DFT results

Measurements on Li2O2 (P63/mmc) find a volume of 8.47 Å³/atom (diffraction). Li2O2 (C2/m) was studied in r²SCAN, where its V/N equals 9 Å³/atom.

Fe₂NbIn (P3m1) was studied in r²SCAN+rVV10, where its theoretical VBM–CBM gap equals 0.0 eV.

Nb₃GaC (Cmcm) was studied in PBEsol+DMFT at 600 K with a fixed double counting, where its smaller of the magnetic-ion shares of the valence and conduction band edge states in DMFT, taken as 0 when no gap exists or a wide band sets it equals 0.00 %.

Within r²SCAN, VPd₆Sb (Fm-3m) is found to have an incompressibility of 172 GPa.

Pd₇RhSe₄S₄ (P-4) was studied in r²SCAN, where its V/N equals 19 Å³/atom.

Within r²SCAN+rVV10, Yb₈CoBi₃N₃ (P4/mmm) is found to have an E_form of -1.2 eV per atom.

Within r²SCAN, BaCoRuO₅ (P4₂/mmc) is found to have an incompressibility of 104 GPa.

Within r²SCAN, Ga₂B₃ (P-3m1) is found to have an E_form of 0.2 eV per atom.

Within r²SCAN, Mg₂Mn₃Si (C2) is found to have a magnetic moment of 0.0 μ_B/atom.

Within r²SCAN, RaHfO₃ (Pm-3m) is found to have a V/N of 15 Å³/atom.

BiPtRhIrO₆ (P2/m) was studied in r²SCAN, where its incompressibility equals 221 GPa.

Within r²SCAN+rVV10, Si3PCl (C2/m) is found to have an E_form of -0.4 eV per atom.